Pb2HfTiO6 (P4mm), +3% biaxial strain in the (001) plane | LDA | strain-induced change in total energy 19.76 meV atom⁻¹ | average in-plane stress (tensile positive) 8.274 GPa
ZnMg<sub>6</sub>O<sub>7</sub> (R-3m), +2.4% biaxial strain in the (0001) plane, other dimensions held | LDA | calculated minimum direct band gap 3.117 eV
PtCo<sub>2</sub>Fe (Fm-3m) | r²SCAN | enthalpy of formation -0.12 eV atom⁻¹
LiBSTe (Pmm2) | LAK (remark: doubtful: it includes the strain energy of another functional's geometry) | enthalpy of formation -0.36 eV atom⁻¹
ordered Ta<sub>0.5</sub>Nb<sub>0.5</sub>P (Cm), +1.6% biaxial strain in the (010) plane | PET-OMat-S (machine-learned potential) | atomic volume 16.3 Å3/atom
NaTl-type LiCd (Fd-3m) | MACE-MPA-0 (machine-learned potential) (remark: without LO-TO splitting) | highest phonon wavenumber at q = 0 (without LO–TO splitting) 314 1/cm
ReSTe, sheet | PBE | DOS near E<sub>F</sub> (about ±0.2 eV) 0.741 states/eV per atom
CuAu-ordered Ga2PAs (P-4m2), on the lattice of Al2PAs | PBE (remark: doubtful) | total (electronic + ionic) dielectric constant 14.8
CuCd<sub>2</sub>O<sub>2</sub>Cl<sub>2</sub> (I4/mmm) | rev-vdW-DF2 | calculated VBM–CBM gap 0.00 eV
GeSi<sub>2</sub>N<sub>4</sub> (Cc), +2% biaxial strain in the (001) plane | PBEsol | average in-plane stress (tensile positive) 9.315 GPa
TiTa5Ru6 (P2/m), at 6 GPa | TPSS | calculated VBM–CBM gap 0.00 eV
ZnMgGe<sub>2</sub>O<sub>6</sub> (R3), +4.5% biaxial strain in the (0001) plane | rigid-ion Morse (force field) | atomic volume 10.5 Å3/atom
CdZnSSe (Pm), +2% uniaxial strain along [010] | GLLB-SC | hole conductivity effective mass (directional harmonic mean) 0.331 mₑ
SnNiCu<sub>2</sub> (Amm2), +2% biaxial strain in the (001) plane | PBEsol | unit-cell parameter a 4.338 Å | cell parameter along the b axis 5.539 Å | length of lattice vector c 9.023 Å | ρ 9.330 g/cm³ | average nearest-neighbor distance 2.557 Å | shortest bond length from Cu to its first coordination sphere 2.503 Å
Al<sub>3</sub>Rh (Pm-3m), +1% uniaxial strain along [111] | PBEsol | DOS near E<sub>F</sub> (about ±0.2 eV) 0.315 states/eV per atom | mean carrier speed at the Fermi energy 6.182 10⁵ m/s | strain-induced change in total energy 0.581 meV atom⁻¹ | uniaxial stress σ (positive in tension) 1.315 GPa
ordered Hf<sub>0.5</sub>Ti<sub>0.5</sub>S<sub>3</sub>, 2D sheet, +2% biaxial strain in its plane | PET-MAD-S 1.6 (machine-learned potential) | strain-induced change in total energy 6.495 meV atom⁻¹ | average in-plane stress (tensile positive) 2.235 N/m
open-framework Si (Si24) (Cmcm) | GW (G0W0@PBE) | calculated VBM–CBM gap 1.00 eV [expt.: band gap 1.29 eV (powder, optical absorption edge)]
WSnO<sub>5</sub> (I4mm) | LDA | enthalpy of formation -2.00 eV atom⁻¹
FeSr<sub>3</sub>N<sub>3</sub> (P6<sub>3</sub>/m) | PBEsol | DOS near E<sub>F</sub> (about ±0.4 eV) 0.281 states/eV per atom | maximum local spin moment 1.555 μ_B
Co<sub>11</sub>Ti<sub>5</sub> (P4mm) | MEAM (force field) | incompressibility 183 GPa
CrWO<sub>6</sub> (I4/mmm), at 7.5 GPa | PBEsol (remark: doubtful) | unit-cell parameter a 5.153 Å | length of lattice vector c 14.76 Å | ρ 5.624 g/cm³ | average nearest-neighbor distance 1.769 Å | average distance from the Cr site to its 6 nearest neighbors 1.776 Å
Pd<sub>6</sub>FeCr (I4mm), +1.5% uniaxial strain along [110], other dimensions held | LDA (remark: doubtful: the run may have ended in a false, metastable or unconverged electronic or spin state) | DOS near E<sub>F</sub> (about ±0.2 eV) 1.801 states/eV per atom | spin polarisation in the vicinity of the Fermi level 22.85 % | maximum local spin moment 2.478 μ_B | strain-induced change in total energy 3.413 meV atom⁻¹ | uniaxial stress σ (positive in tension) 5.210 GPa
ZnPbSe<sub>2</sub> (P3m1) | PET-MAD-S 1.6+D3(BJ) (machine-learned potential) | lowest zone-center optical phonon frequency (negative if imaginary) 13.22 1/cm
CdBe3SeTe3 (Pmm2) | r²SCAN (remark: doubtful: it includes the strain energy of another functional's geometry) | enthalpy of formation -0.53 eV atom⁻¹